{"formula": "tetragonal BaZn2GeSn", "sg": "#107", "xc": "r²SCAN", "ρ0 × λ (∥ c) [10⁻¹⁶ Ω m²]": 53.23}
{"formula": "trigonal SrCd2Bi2", "sg": "#164", "xc": "HSE", "elastic-constant Debye temperature TD [K]": 157.9}
{"formula": "tetragonal BaCa3Pd", "sg": "#107", "xc": "PET-OMat-S (machine-learned potential)", "average volume per atom [Å³/atom]": 40}
{"formula": "tetragonal SrCa2NSb", "sg": "#123", "xc": "DD-r2SCANH", "computed Eg (direct) [eV]": 1.142}
{"formula": "Ga4N3As", "sg": "P3m1", "case": "+3% biaxial strain in the (10-10) plane, other dimensions held", "xc": "r²SCAN", "electron-phonon coupling constant λ": 0.250, "electron mean free path at 300 K [nm]": 22.16}
{"formula": "tetragonal MgSc3Co2", "sg": "#123", "xc": "PET-OMat-S (machine-learned potential)", "lowest zone-center optical phonon frequency (negative if imaginary) [cm⁻¹]": 89.54}
{"formula": "21R-SiC", "sg": "R3m", "case": "+3.6% uniaxial strain along [1-100], other dimensions held", "xc": "PET-OMAD-S+D3(BJ) (machine-learned potential)", "ΔE vs. the undeformed cell [meV/atom]": 18.96, "longitudinal stress in uniaxial tension (+) or compression (−) [GPa]": 16.19}
{"formula": "tetragonal CsMg4Bi3", "sg": "#123", "xc": "SCAN0", "computed Eg (direct) [eV]": 1.803}
{"formula": "L12 PtNi3", "sg": "Pm-3m", "case": "-1% biaxial strain in the (110) plane", "xc": "r²SCAN", "average volume per atom [Å³/atom]": 12}
{"formula": "orthorhombic CaNiC2", "sg": "#38", "xc": "GGA-PBEsol", "density of states N(E) averaged over approximately EF ± 0.2 eV [states/eV per atom]": 0.176, "mean magnitude of the group velocity on the Fermi surface [10⁵ m/s]": 2.062, "G_VRH [GPa]": 79.12, "Hill Young's modulus EH [GPa]": 195.0, "Hill-averaged Poisson ratio": 0.232, "longitudinal sound speed in the polycrystalline material [km/s]": 7.375}
{"formula": "PdAu2Zn2", "sg": "R-3m", "case": "at 3 GPa", "xc": "r²SCAN", "ΔV/V [%]": -2.047}
{"formula": "chalcostibite copper antimony disulfide", "case": "(100)-plane biaxial strain: +2.4%", "observed": "CuSbS2 (Pnma): a = 6.016, b = 3.797, c = 14.499 Å (diffraction, on the paper's own axes); unstrained CuSbS2 (chalcostibite, Pnma): density = 5.01 g/cm³ (calculated from X-ray cell)", "xc": "r²SCAN", "cell parameter a [Å]": 6.032, "lattice parameter b [Å]": 3.883, "lattice parameter c [Å]": 14.91, "density [g cm⁻³]": 4.744, "mean nearest-neighbor separation [Å]": 2.330, "shortest S–neighbor distance in the first coordination shell [Å]": 2.289}